Simulation summary

monoclinic HfGeO4 [P2/c, no. 13] was studied in MACE-MPA-0 (machine-learned potential), where its volume equals 12.4 Å³ per atom. Experiment gives HfGeO4 (I41/a) a volume of 10.34 Å³/atom (diffraction). Within PBEsol, a nanosheet of Zr4S4Te3Se is found to have a work function of 5.16 eV. A neutral bismuth monovacancy in half-Heusler MgCuBi (supercell size: 24 atoms, reference: pure elements) was studied in PBEsol, where its defect formation energy equals 2.46 eV. Within PBEsol, the (110) face of Pt (12.5 Å thin film) is found to have a mean distance to the nearest neighbour of 2.694 Å, a distance between the film's outermost nuclei of 10.81 Å and a shortest distance between two atoms of 2.668 Å. A neutral silicon monovacancy (14-fold site) in orthorhombic TiTaSi4 (titanium tantalum silicide) [F222, no. 22] (supercell size: 36 atoms, reference: pure elements) was studied in PET-OMat-S (machine-learned potential), where its defect formation energy equals 1.93 eV. The (101) face of tetragonal PdPb2 intermetallic [I4/mcm, no. 140] (4.5 Å thin film) was studied in PBE, where its density of states within about 0.2 eV of the Fermi level equals 0.512 states/eV per atom. HfZrSSe3 [C2/m] was studied in r2SCAN+D3(BJ), where its mean distance from Zr to its 6 nearest neighbours equals 2.678 Å. Si substituting for C in C [Fd-3m] (1 in 32) was studied in r2SCAN+D4 (remark: doubtful: it includes the strain energy of another functional's geometry), where its substitution energy equals 3.72 eV. The (101) surface of β-Sn [I41/amd] (5.7 Å film) was studied in LDA, where its density of states within about 0.2 eV of the Fermi level equals 0.365 states/eV per atom. A neutral Se vacancy (site 4 of 4) in WSSe [Pm] (24-atom cell) was studied in r2SCAN+D3(BJ), where its mean outward shift of the defect site's first shell of neighbours equals -0.069 Å and its largest shift of a host atom equals 0.098 Å. Within MACE-MPA-0 (machine-learned potential), the (001) surface of diamond-cubic Ge [Fd-3m] (14.4 Å film, hydrogen-capped) is found to have a surface energy relative to the bulk and H2 molecules of 0.564 J/m². The (100) face of monoclinic MgGeO3 [C2/m, no. 12] (6.2 Å thin film) was studied in r2SCAN, where its electron affinity equals 4.05 eV.